Calculated properties

Formula	Space group	System	measured	Theory	Remark	Result
D022 Ni₃V	-	-	-	r2SCAN+rVV10	-	magnetic moment per atom 0.00 μB per atom
Nowotny chimney-ladder Mn₁₅Si₂₆	-	-	band gap = 0.7 eV (single crystal, thermal gap, extrapolated to 0 K, corrected for MnSi precipitates, resistivity vs temperature)	PBE0	-	theoretical E_g^dir 0.68 eV
InCuTe₂	I4̄2d, No. 122	-	bulk modulus = 36 GPa (chalcopyrite)	r2SCAN	-	bulk modulus K 49 GPa
Al₁₄Ca₁₂O₃₃	I4̄, No. 82	-	Al14Ca12O33 (I-43d): formation enthalpy = -19374 kJ/mol (298 K)	r2SCAN+rVV10	-	ΔE_f -3.32 eV per atom
Ba2CuTeO6	C2/m	-	-	BLYP	it relaxed far from the starting structure	maximum phonon frequency at Γ with the non-analytical term correction 621 cm⁻¹
Nb₂CuTl₃Se₁₂	P2₁/c, No. 14	structure from r2SCAN with the rVV10 vdW correction	-	HSE06	-	theoretical VBM–CBM gap 1.68 eV
Cu₃Ba₂NaS₅	C2/m, No. 12	-	-	RPBE	-	cell parameter a 16.838 Å; b 5.669 Å; unit-cell parameter c 10.558 Å; β angle 98.37 degrees
phenacite-type WLi₂O₄	-	-	volume = 13.61 Å³/atom (diffraction)	LAK	-	volume per atom 13.5 Å^3/atom